Simulation summary

According to PBE+U, EuGa2Te4 (Cccm) has a largest atomic spin magnetic moment of 6.750 Bohr magnetons.
According to PET-OMat-S (machine-learned potential), Hf2Si3Ti2V (No. 6) (-1.5% (010) biaxial strain) has an average volume per atom of 16.3 Å³ per atom.
According to PBEsol, cubic perovskite sodium niobate has an enthalpy of formation of -2.59 eV/atom. Experimentally, NaNbO3 (orthorhombic perovskite, Pbcm) has a formation enthalpy of -1299 kJ/mol (powder, 298 K, oxide melt solution calorimetry with thermochemical cycle).
At the PBE level, Ga2Se3 (gallium(III) selenide) (No. 178) shows a theoretical Eg of 1.21 eV. Experimentally, Ga2Se3 (phase not stated) has a band gap of 1.9 eV.
According to r2SCAN, a 2D form of CdS2Sn (lattice fixed to that of SnCdSe2) has a theoretical smallest direct gap of 2.098 eV.
At the PET-OMat-S (machine-learned potential) level, TiZr2MoB8 (Pmmm) shows an enthalpy of formation of -0.84 eV/atom.
At the PW91 level, SrRuO3 (I4/mcm) (+2.25% biaxial strain in the (001) plane) shows a theoretical Eg of 0.00 eV. When unstrained SrRuO3 (Pnma) is measured, the band gap is 0 eV (a metal, no gap).
According to r2SCAN+rVV10, MoNb2Se8W (No. 44) (+3% (010) biaxial strain) (remark: doubtful) has an electronic DOS in a window of about ±0.4 eV centered on the Fermi energy of 0.386 states/eV per atom.
At the PBEsol+D3 level, BaSrIn2O5 (Cc) (+1% uniaxial strain along [100]) shows a theoretical smallest direct gap of 0.981 eV.
At the PET-OMat-S (machine-learned potential) level, NaAgCl2 (R-3m) shows a compression modulus of 32 GPa.
According to r2SCAN, CrF3NaO (No. 4) has a total magnetic moment per atom of 0.33 μB/atom.
According to LDA, S2Se2TeZn5 (No. 119) has a compression modulus of 73 GPa.
At the PET-MAD-S 1.6 (machine-learned potential) level, NbW2Al6 (C222) shows a lowest optical phonon frequency at Γ (imaginary shown as negative) of -98.21 cm⁻¹.
At the PBE level, CHf2N2Zr (No. 44) shows an enthalpy of formation of -1.56 eV/atom.
According to PBEsol, MoGe2 (molybdenum digermanide) (No. 62) ([100] axis strained by +3.6%, remaining dimensions unchanged) has a nearest-neighbor distance averaged over all atoms of 2.607 Å, a minimum first-shell coordination distance d_min of Mo of 2.575 Å and a maximum distance from Mo to its first-shell neighbors of 2.874 Å.
According to PET-MAD-S 1.6 (machine-learned potential), K2Se4SiZn (No. 82) has a lowest optical phonon frequency at Γ (imaginary shown as negative) of 47.41 cm⁻¹.